Computed values

r²SCAN predicts that GdV (P-1) has a largest local moment of 7.57 Bohr magnetons, a saturation magnetization of 1.93 T and a magnitude of the spin polarization at the Fermi level of 4 %.
r2SCAN+U gives TiW2O6 (P-421m) a density of 8.37 g/cm^3, an E_hull (compound itself excluded from the hull) of 6 meV atom⁻¹ and a density of states at the Fermi level of 0.03 per eV per atom.
r²SCAN predicts that TiCu5 (F-43m) has a bulk modulus B0 of 158 GPa.
r2SCAN+U+rVV10 predicts that V2WO7 (P2_1/c) has a cell volume per atom of 10.6 Å3/atom.
r²SCAN predicts that Fe4Co3NiSi16 (P4/mmm) has a density of 4.95 g/cm^3, an E_hull (compound itself excluded from the hull) of 102 meV atom⁻¹, a cohesive energy of 4.92 eV per atom and a density of states at the Fermi level of 0.55 per eV per atom.
r²SCAN predicts that GeMo2N4 (I-4m2) has a magnetization M of 0.00 μB/atom.
r²SCAN gives RhSCl (F-43m) a magnetization M of 0.00 μB/atom.
r²SCAN predicts that rocksalt cadmium sulfide (Fm-3m) has a density of 5.92 g/cm^3, an E_hull (compound itself excluded from the hull) of 80 meV atom⁻¹ and a cohesive energy of 2.74 eV per atom. As measured, CdS (P63mc) has a cohesive energy of 538 kJ/mol (heats of formation). As measured, CdS (hexagonal, P63mc) has a density of 4.82 g/cm³ (298 K).
r2SCAN+U gives CuAuCrO5 (I4/mmm) a largest local moment of 0.81 Bohr magnetons and a saturation magnetization of 0.00 T.
r²SCAN predicts that Sc3RuC4(100) (Immm) has a workfunction of 3.55 eV.
r²SCAN predicts that K4Sr4PtTi3Ru4O24 (P-43m) has a density of 5.67 g/cm^3, an E_hull (compound itself excluded from the hull) of 45 meV atom⁻¹ and a cohesive energy of 5.28 eV per atom.
r²SCAN gives Cu7Fe10TcO24 (C2/m) a cell volume per atom of 10.6 Å3/atom.
r2SCAN+rVV10 gives Sc3Zr5Si3P5S32Cl2 (P1) a formation energy per atom of -1.15 eV per atom.
r²SCAN gives V2O5 (Imm2) (element: Li) an avg. E_bind per interstitial Li atom of 3.03 eV, an average Li insertion potential vs. Li metal of 3.03 V, a ΔV/V0 on Li insertion of 16.2 %, a lithium uptake in atoms per formula unit of 1 and a decomposition energy after filling with lithium (negative if stable) of 57 meV atom⁻¹.
r²SCAN gives HoAgO2 (R-3m) a shear modulus of 31 GPa and a Young's modulus E of 87 GPa.
r2SCAN+rVV10 gives germanium disulfide (Cc) a cell volume per atom of 25.2 Å3/atom. Experiment gives GeS2 (I-42d) a volume of 22.88 Å³/atom (diffraction).